Task: estimate the r2SCAN+rVV10 result for cubic Rb₂CdI₄ (Fd-3m).
Answer: E_form -1.23 eV per atom

Task: estimate the r²SCAN result for tetragonal ThCo₂As₂ (I4/mmm).
Answer: computed band gap 0.00 eV

Q: What does r²SCAN give for rhombohedral Zr₃Be₂C₄ (R-3m)?
A: The average volume per atom is 11.1 Å3/atom.

Task: estimate the r²SCAN result for TiCd (P4/mmm).
Answer: compression modulus 97 GPa

Task: estimate the r²SCAN result for orthorhombic UNpFeB₆ (Pbam).
Answer: average volume per atom 10.3 Å3/atom

Task: estimate the r2SCAN+rVV10 result for orthorhombic Th(PO₄)I (Pca2₁).
Answer: net spin moment 0.00 Bohr magnetons per atom

Task: estimate the r²SCAN result for spinel cadmium aluminate.
Answer: ρ_calc 5.21 g/cm^3, decomposition energy (negative if stable) 28 meV atom⁻¹ and cohesive energy of the solid 5.50 eV per atom

Q: What does r²SCAN give for cubic CoIr₃ (Pm-3m)?
A: The ρ_calc is 19.49 g/cm^3, the cohesive energy of the solid is 6.48 eV per atom and the total DOS at the Fermi energy is 0.904 per eV per atom.

Task: estimate the PBEsol+DMFT at 600 K, paramagnetic result for trigonal Ti₃S₂Br₆ (P-3m1) (double counting: following, kelvin: 600).
Answer: computed paramagnetic-phase band gap from dynamical mean-field theory 0.0 eV, m*/m_DFT from DMFT 1.7, DMFT electronic specific heat coefficient per formula unit 52.3 mJ/(mol K²), max. long-lived local moment mz (DMFT, PM phase) 0.5 μB and maximum instantaneous local moment along a single axis (DMFT) 1.45 μB

Q: What does r²SCAN give for hexagonal bismuth oxide fluoride (BiOF) (P-62m)?
A: The average volume per atom is 13.8 Å3/atom.
Experimentally, BiOF (P4/nmm) has a volume of 14.57 Å³/atom (diffraction).

Q: What does r2SCANh give for monoclinic magnesium thioaluminate (MgAl₂S₄) (Pc)?
A: The E_form is -1.43 eV per atom.

Task: estimate the r²SCAN result for monoclinic AgTaO₂(TeO₃) (C2/m).
Answer: average volume per atom 14.9 Å3/atom